[PBEsol] CoPd2 (Immm, No. 71), +2.25% biaxial strain parallel to (001): density of states within about 0.2 eV of the Fermi level = 0.978 states/eV per atom, mean Fermi velocity = 3.228 10⁵ m/s, spin polarisation near the Fermi level = -71.78 %, largest spin moment on one atom = 2.040 μB, magnetocrystalline anisotropy (positive for an easy axis) = 0.068 meV/atom, magnetocrystalline anisotropy per volume (positive for an easy axis) = 0.796 MJ/m³
[EAM (force field)] Pt3Cu3Al2 (Pmmm, No. 47) (remark: doubtful: it relaxed to a cell whose proportions differ from the given one's by over 8%): bulk modulus = 163 GPa
[SevenNet-l3i5 (machine-learned potential)] Au7Ag2 (P-31m): elastic constant C44 = 9.79 GPa, Poisson's ratio (Hill average) = 0.445, longitudinal speed of sound in a polycrystal = 2.964 km/s, transverse speed of sound in a polycrystal = 0.933 km/s, elastic Debye temperature = 120.6 K
[PBEsol] hexagonal tungsten silicide (P6_222, No. 180), under uniaxial strain of +0.8% in the [1-100] direction: volume = 13.4 Å³ per atom [lab value: unstrained WSi2 (I4/mmm): volume 13.48 Å³/atom (diffraction)]
[r²SCAN] ZnHfS3 (R-3), at 6 GPa: lattice constant a = 6.215 Å, lattice constant c = 16.77 Å, density = 6.039 g/cm³, mean distance to the nearest neighbour = 2.383 Å, mean distance from the S site to its 4 nearest neighbours = 2.496 Å
[SevenNet-l3i5 (machine-learned potential)] Ru5Ni4 (I4/mmm, No. 139): bulk modulus = 277 GPa
[MACE-MPA-0+D3(BJ) (machine-learned potential)] SeO2Cl2 (Fdd2, No. 43), 8 GPa: volume = 17.4 Å³ per atom
[PBEsol+SOC] Ca2MnO3 (Immm, No. 71): net magnetic moment = 0.00 μB per atom
[r²SCAN] LiSeAsS (Cm): formation energy = -0.69 eV per atom
[PBEsol] monoclinic zinc tungsten oxide, +1% biaxial strain parallel to (010) (remark: doubtful): hole mass (harmonic mean over directions) = 1.554 m_e
[rMS-RPBEl] Pb2CdSnTe4 (Cmmm, No. 65): reflectance at 589 nm = 67.09 %, refractive index at 589 nm = 5.172, extinction coefficient at 589 nm = 4.977, refractive index at 193 nm = 1.396, extinction coefficient at 193 nm = 1.748
[r²SCAN] Nb3Mo2Ru (Cmmm, No. 65), +0.75% biaxial strain parallel to (001): longest distance from Ru to its first shell of neighbours = 2.793 Å, strain normal to the (001) plane = -0.490 %